{"formula": "Pt5TiP", "sg": "P4/mmm", "xc": "MACE-MPA-0 (machine-learned potential)", "lowest q = 0 optical phonon frequency ν_opt (minus sign if imaginary) [cm^-1]": 71.20}
{"formula": "HfRuNiZn", "sg": "Pmmm", "xc": "PET-OMat-S (machine-learned potential)", "lowest q = 0 optical phonon frequency ν_opt (minus sign if imaginary) [cm^-1]": 130.3}
{"formula": "ordered Ga0.6Al0.4P0.4Sb0.6", "sg": "R3m", "xc": "r2SCAN+D3(BJ)", "formation energy from the elements [eV per atom]": -0.33}
{"formula": "BiSbSeTe2", "sg": "P2/m", "case": "-1.5% uniaxial strain along [010]", "xc": "r2SCAN+rVV10", "strain energy per atom [meV atom⁻¹]": 1.414, "uniaxial tensile stress (negative in compression) [GPa]": -0.953}
{"formula": "NiRhFe", "sg": "I4mm", "xc": "BLYP", "electronic DOS in a window of about ±0.2 eV centered on the Fermi energy [states/eV per atom]": 1.323, "average band velocity magnitude at EF [10⁵ m/s]": 2.980, "degree of spin polarisation around EF [%]": 6.25, "largest local magnetic moment (spin contribution) [μ_B]": 2.555}
{"formula": "β-CuI", "sg": "P-3m1", "measured": "CuI (P-3m1): a = 4.15 Å (nanostructure, high-resolution TEM and selected-area electron diffraction); CuI (cubic, F-43m): density 5.62 g/cm³", "xc": "HSE06+D3", "unit-cell parameter a [Å]": 4.192, "ρ_calc [g/cm3]": 5.634, "average nearest-neighbour interatomic distance [Å]": 2.626}
{"formula": "CoAsO4", "sg": "C2/m", "case": "(100) biaxial strain, ε = +2.4%", "xc": "MACE-MPA-0+D3(BJ) (machine-learned potential)", "lowest q = 0 optical phonon frequency ν_opt (minus sign if imaginary) [cm^-1]": 176.8}
{"formula": "zinc-blende CdSe", "case": "uniaxial strain ∥ [110]: +2%, transverse dimensions constant", "xc": "r2SCAN", "strain energy per atom [meV atom⁻¹]": 2.305, "uniaxial tensile stress (negative in compression) [GPa]": 1.511}